Formula & Symmetry & System & experiment & Theory & Remark & Result \\
\hline
BaReO₃ & Pm3̄m & Re-site Bi, 14.3% Bi-doped & - & r2SCAN & - & unit cell dimension a 4.093 Å; mean distance between the dopant and its 6 nearest neighbours 2.245 Å; change in average atomic volume 4.579 % \\
rhodium ditelluride & Pnnm & - & RhTe2 (phase not stated): band gap 0 eV (a metal, no gap) & revPBE & - & calculated band gap E_g 0.0 eV \\
(010)-oriented Ti₂Al₂CN surface & Imm2 & film 4.2 angstroms in thickness & - & PBE & doubtful: it includes the strain energy of another functional's geometry & surface energy σ 1.2 J m-2 \\
TiOsP & P31m & neutral vacancy on the Ti sublattice, relative to the pure elements, supercell of 27 atoms & - & PBE & doubtful: it includes the strain energy of another functional's geometry & formation energy 1.9 eV \\
NaSbTe₂ & R3̄m & neutral Cu interstitial defect, 28-atom supercell & - & PBEsol & doubtful & total magnetic moment per cell 0.003 Bohr magnetons; largest single-site spin moment (m_max) 0.000 Bohr magnetons \\
dhcp palladium & P6₃/mmc & - & Pd (Fm-3m): band gap 0 eV (a metal, no gap) & optB88-vdW & - & calculated band gap E_g 0.0 eV \\
(110)-oriented orthorhombic lithium gallium sulfide surface & - & film 10.1 angstroms in thickness & - & LDA & - & ionisation energy 5.4 eV \\
GeSi2N4 & Cc & - & - & HSE06 & - & calculated maximum gap around the Fermi energy 5.016 eV; calculated electronic gap between occupied and empty levels 5.016 eV \\
ZrTi5N6 & C2/m & - & - & r2SCAN+rVV10 & - & formation energy per atom -2.0 eV/atom \\
CsPbBrCl₂ & Pmn2₁ & - & - & PBEsol & - & electron band mass 0.76 m0 \\
(001)-oriented Al₂Si₂O₇ surface & C2/c & film 13.2 angstroms in thickness & - & r2SCAN & - & surface energy σ 1.7 J m-2 \\
WMoS₂Te₂ & Pm & atomically thin sheet, 1L & - & PBE+D3(BJ) & - & average DOS within approximately ±0.2 eV of the Fermi level 0.344 states/eV per atom \\
(001)-oriented Sn₄Ge₃ surface & C2/m & film 12.3 angstroms in thickness & - & r2SCAN & - & calculated band gap E_g 0.0 eV \\
Eu2STe & P4/mmm & (110) surface, 6.2 Å film & - & LDA & doubtful: it includes the strain energy of another functional's geometry & surface energy σ 0.5 J m-2 \\
Ti₅CN₄ & C2/m & neutral vacancy on the Ti sublattice (next to 6 N), relative to the pure elements, supercell of 30 atoms & - & PBEsol & - & formation energy 4.0 eV \\
(112̄0)-oriented wurtzite aluminium arsenide surface & - & film 10.0 angstroms in thickness & - & PBEsol & - & surface energy σ 0.7 J m-2 \\
In₂GaAs₂Sb & P3m1 & neutral vacancy on the Sb sublattice, 24-atom supercell & - & LAK & - & average DOS within approximately ±0.4 eV of the Fermi level 0.121 states/eV per atom \\
KBiS2 & R-3m & (11-20) surface, 12.3 Å film & - & r2SCAN+rVV10 & doubtful: it includes the strain energy of another functional's geometry & surface energy σ 0.5 J m-2 \\
Ba₂ZrTiO₆ & P4/mmm & - & - & LDA & doubtful: it includes the strain energy of another functional's geometry & formation energy per atom -3.6 eV/atom \\
tetragonal YOCl & P4/nmm & (100) surface, 7.8 Å film & - & PBEsol & - & electron affinity (EA) 1.1 eV \\
GaAlO₃ & R3̄ & - & GaAlO3 (alloy, R-3c): band gap 6.45 eV (film, XPS energy-loss onset) & HSE06@PBE & - & calculated band gap E_g 5.5 eV \\
Ga2TeSe & R3m & sheet, 2 layers & - & HSE06@PBE & doubtful & ionisation energy 5.2 eV \\
HfSn₂Se₆ & C2/m & atomically thin sheet, 2-layer slab & - & PBE+D3(BJ) & - & ionisation energy 5.8 eV \\
HfMoSe₃Te & P3m1 & Mo-site Ta, site fraction 1/4 & - & rev-vdW-DF2 & - & unit cell dimension a 3.506 Å; cell parameter along the c axis 13.32 Å; mean distance between the dopant and its 6 nearest neighbours 2.611 Å; change in average atomic volume 0.710 % \\
(112̄0)-oriented CdHgTe₂ surface & P3m1 & film 6.9 angstroms in thickness & - & HSEsol & - & ionisation energy 5.8 eV \\
Mo₄GaSe₄S₄ & Cm & - & - & PBEsol & - & largest single-site spin moment (m_max) 0.143 Bohr magnetons \\
(110)-oriented VNbO₄ surface & I4₁md & film 7.0 angstroms in thickness & - & WC & - & net magnetic moment μ 0.3 μB/atom \\
HfZrTa₂O₈ & Pm & neutral O self-interstitial, relative to the pure elements, supercell of 24 atoms & - & SevenNet-0 (machine-learned potential) & doubtful & formation energy -3.1 eV \\
Sc₃GaC & Pm3̄m & - & - & PBE & - & average DOS within approximately ±0.4 eV of the Fermi level 0.318 states/eV per atom \\
InAlN2 & P3m1 & (11-20) surface, 8.3 Å film & - & PBE & doubtful: it includes the strain energy of another functional's geometry & surface energy σ 1.3 J m-2 \\
Nb₄VSe₈ & P6₃/mmc & Se-site I (3-fold site), site fraction 1/16 & - & r2SCAN & - & substitutional energy 0.7 eV \\
(0001)-oriented hexagonal close-packed metallic rhodium surface & - & film 8.7 angstroms in thickness & bulk Rh (phase not stated): band gap 0 eV (a metal, no gap) & PBEsol & - & calculated band gap E_g 0.0 eV \\